At the AM05 level, the (101) surface of tetragonal WSi2 (I4/mmm) (6.0 Å film) shows a near-Fermi-level density of states (DOS, window half-width ≈ 0.2 eV) of 0.652 states/eV per atom.

At the GGA-PBEsol level, a (110)-oriented anatase titania surface (I4<sub>1</sub>/amd) (4.0 Å slab) shows an electron affinity of 4.18 eV. When TiO2 (anatase, I41/amd) is measured, the electron affinity is 3.9 eV.

According to PBEsol+D3, a (111)-oriented surface of cubic diamond (carbon) (H-passivated thin film, t = 8.2 Å) has a VBM depth below vacuum of 3.57 eV.

At the GGA-PBEsol level, In substituting for Pd in PdNiTe2Se2 (P2/m) (1 in 4) shows a unit cell dimension a of 5.080 Å, a unit-cell parameter b of 3.737 Å, a c of 6.666 Å, an average distance from the impurity site to the 6 nearest atoms of 2.822 Å and a relative change in volume per atom of 3.129 %.

At the PW91 level, 2H-silicon shows a calculated minimum vertical band gap of 1.068 eV. As measured, Si (Fd-3m) has a smallest direct gap of 3.4 eV (300 K).

According to r²SCAN, a (110)-oriented intermetallic TiNbGa<sub>2</sub> surface (Pmmm) (11.4 Å slab) (remark: doubtful: it includes the strain energy of another functional's geometry) has a surface formation energy of 1.67 J/m^2.

According to BLYP, a (001)-oriented B1 yttrium mononitride surface (7.3 Å slab) has a VBM depth below vacuum of 2.55 eV.

According to GGA-PBEsol, Hf<sub>3</sub>TiO<sub>8</sub> (hafnium titanium oxide) (Fmm2) has an atomic volume of 10.8 Å3/atom.

At the GGA-PBEsol level, a film with its surfaces parallel to the (001) planes of AgCl (silver(I) chloride) (ca. 11 Å thick, outermost silver exchanged for sodium) shows a mean nearest-neighbour distance of 2.720 Å, an out-of-plane distance between the outermost atoms of 8.382 Å and a first-neighbor distance from a substitutional site to the film's host atoms of 2.724 Å.

According to HSE06@PBE, a (010)-oriented surface of Ta<sub>2</sub>O<sub>5</sub> (tantala) (Pmmn) (13.1 Å slab) has a calculated band gap of 2.89 eV. In experiments on bulk Ta2O5 (Amm2), the band gap is 4.0 eV (powder, diffuse reflectance).

At the AM05 level, N substituting for O (next to 1 Ge and 2 Si) in GeSiO4 (Cmmm) (under +2% of biaxial strain in the (001) plane ({001} on the underlying tetragonal axes), 6.25% N) shows a cell spin magnetic moment of 1 μ_B and a max. atomic spin moment m<sub>s</sub> of 0.779 μ_B.

At the WC level, a (0001)-oriented surface of GaAs (gallium(III) arsenide) (R-3m) (13.3 Å slab) shows an electron work function of 4.04 eV. Experiment gives GaAs (F-43m) a work function of 4.7 eV (p-type).

According to r²SCAN, the (010) surface of Ge2BiSbTe5 (Cm) (12.3 Å film) (remark: doubtful: it includes the strain energy of another functional's geometry) has a surface formation energy of 0.13 J/m^2.

According to PET-MAD-S 1.6 (machine-learned potential), Sr<sub>2</sub>CaMgF<sub>8</sub> (strontium calcium magnesium fluoride) (I4/mmm) has a formation energy from the elements of -4.06 eV/atom.

At the GGA-PBE level, a neutral In-on-Ga antisite in CuAu-ordered InGaSb2 (P-4m2) (32-atom cell, from the pure elements) (remark: doubtful) shows a formation energy of 0.05 eV.

According to GGA-PBE, Al<sub>3</sub>Sb<sub>2</sub>As (I-4m2) has a calculated band gap of 0.87 eV.